Computed values

Ru₃Ba₂O₁₀ (P1̄), neutral oxygen vacancy defect (site 2 of 4), supercell size: 30 atoms
functional: DFT-HSE06
DOS within ~0.4 eV of EF: 0.234 states/eV per atom

HfLaNO₂ (I2₁2₁2₁), neutral lanthanum vacancy defect, supercell size: 30 atoms
functional: DFT-PBEsol
total spin magnetic moment of the cell: 3 μB
largest single-site spin moment (m_max): 0.369 μB

Ti2Pd2In (P4/mbm), (100) surface, 7.4 Å film
functional: DFT-r2SCAN
work function Φ: 3.97 eV

In₂ScN₃ (Immm)
functional: DFT (LDA)
average electron effective mass: 0.14 m_0

InBPSb (P3m1)
functional: DFT-HSE06
theoretical electronic band gap: 0.85 eV

Nb2MoSi2 (P4/mbm)
functional: MS0
DOS within ~0.4 eV of EF: 0.583 states/eV per atom

AlGa₂N₃(110) surface (C222₁), 4.2 Å thick film
functional: DFT-r2SCAN
surface formation energy: 3.65 J/m2

K₃B₆O₁₀Br (R3m), rubidium atom occupying a potassium lattice site, substitution level 1/6
functional: HSEsol
theoretical widest DOS gap near the Fermi level EF: 6.483 eV
theoretical energy gap between occupied and unoccupied states: 6.483 eV

AlZn₂Ba(112̄0) surface (R3m), 8.7 Å thick film
functional: vdW-DF-cx
work function Φ: 2.44 eV

Al₂Ni₂PtCoMn₂ (P4̄m2), cadmium atom occupying a manganese lattice site, substitution level 1/8
functional: DFT-PBEsol
DOS within ~0.4 eV of EF: 0.531 states/eV per atom
spin polarization near EF: 2.99 %
total spin magnetic moment of the cell: 29.45 μB
largest single-site spin moment (m_max): 3.221 μB

Sn₃Pb₃S₄Se₂ (P3m1), neutral lead-on-selenium antisite (next to 6 Sn), 36-atom supercell, elemental reference states
functional: DFT-r2SCAN
E_form: 2.39 eV

M-NbYO₄, cadmium atom occupying an yttrium lattice site, substitution level 1/4
functional: DFT-r2SCAN
theoretical widest DOS gap near the Fermi level EF: 3.999 eV
theoretical energy gap between occupied and unoccupied states: 0.000 eV
measured: undoped NbYO4 (monoclinic fergusonite, C2/c): band gap = 4.56 eV (powder, 300 K, diffuse reflectance)